DFT results

GGA-PBEsol run on tetragonal B₃InP₄ (P4̄m2) finished: Debye temperature from elastic constants = 621.5 K
LDA run on NbMoS4, sheet finished: work function φ = 6.17 eV
RPBE run on monoclinic TaVO₅ (Pm) finished: calculated electronic band gap = 0.87 eV
PBE+D3(BJ) run on rhombohedral BiSbSeTe₂ (R3m) finished: ΔH_f = -0.25 eV/atom
r²SCAN run on trigonal PdPtBiI (P3m1) finished: mass density = 11.22 g/cc, nearest-neighbor distance averaged over all atoms = 2.835 Å, unit-cell parameter a = 4.346 Å, cell parameter along the c axis = 5.766 Å, ⟨d_NN⟩ (Bi site, 6-fold coordination) = 2.876 Å
GGA-PBE run on MnBiSbTe4, sheet, +2.4% biaxial strain in its plane finished: nearest-neighbor distance averaged over all atoms = 2.997 Å, separation of the outermost nuclei along the surface normal = 10.50 Å, minimum first-shell coordination distance d_min of Bi = 3.061 Å, longest Bi–neighbour distance in the first coordination sphere = 3.329 Å
PBE+D3(BJ) run on hexagonal TaMoS₂Se₂ (P6̄m2), -1.2% equibiaxial strain in (0001) finished: relative change in the (0001) interplanar spacing = 0.336 %
SevenNet-l3i5 (machine-learned potential) run on monoclinic Ta₂NbVO₁₀ (Pm), uniaxial [001] strain of -1.5% finished: E_strained − E_unstrained = 1.880 meV/atom, uniaxial stress (+ tensile, − compressive) = -2.871 GPa
HSE06@PBE run on wurtzite ZnO, -0.75% equibiaxial strain in (0001) finished: calculated electronic band gap = 2.58 eV [observed: unstrained ZnO (wurtzite, P63mc): band gap 3.35 eV (300 K, direct)]
LDA run on MgSn₂O₃, 2D slab, uniaxial Δa/a_0 = +1%, with a the shortest lattice vector finished: resulting in-plane strain in the transverse direction = 0.007 %
GGA-PBE run on monoclinic AgCuO₂ (C2/m) finished: V/N = 13.0 Å³ per atom [observed: AgCuO2 (R-3m): volume 12.39 Å³/atom (diffraction)]
WC run on tetragonal YTaO₄ (P4̄m2) finished: calculated electronic band gap = 2.37 eV [observed: YTaO4 (phase not stated): optical gap 5.0 eV (luminescence excitation spectrum)]
MACE-MPA-0+D3(BJ) (machine-learned potential) run on wurtzite GaSb (P63mc) finished: elastic stiffness c44 = 22.97 GPa, Poisson's ratio (Hill) = 0.291, Vickers hardness H_V from an empirical formula = 4.072 GPa, polycrystalline longitudinal elastic wave velocity v_l = 4.062 km s⁻¹, transverse sound velocity v_t of the polycrystalline aggregate = 2.204 km s⁻¹, Debye temperature from elastic constants = 239.3 K [observed: GaSb (F-43m): Poisson's ratio 0.248 (isotropic average of measured elastic constants), Knoop hardness 4.41 GPa (25 g load, orientation-dependent), longitudinal speed of sound 4.3 km/s, transverse speed of sound 2.52 km/s, Debye temperature 265 K (bulk value)]
rSCAN run on rhombohedral SnBiSbS₄ (R3m) finished: hole conductivity effective mass (directional harmonic mean) = 0.341 m₀
GGA-PBEsol run on orthorhombic BaCaAsI (Pmm2) finished: mass density = 3.408 g/cc, nearest-neighbor distance averaged over all atoms = 2.955 Å, unit-cell parameter a = 4.872 Å, lattice constant b = 5.008 Å, cell parameter along the c axis = 7.573 Å, ⟨d_NN⟩ (As site, 4-fold coordination) = 2.916 Å
HSE03 run on monoclinic HfTiO₄ (P2₁/m) finished: calculated electronic band gap = 4.20 eV [observed: HfTiO4 (orthorhombic, Pbcn): optical gap 3.42 eV (film, as deposited, indirect allowed transition, XPS Hf:Ti 0.48:0.52, optical absorption)]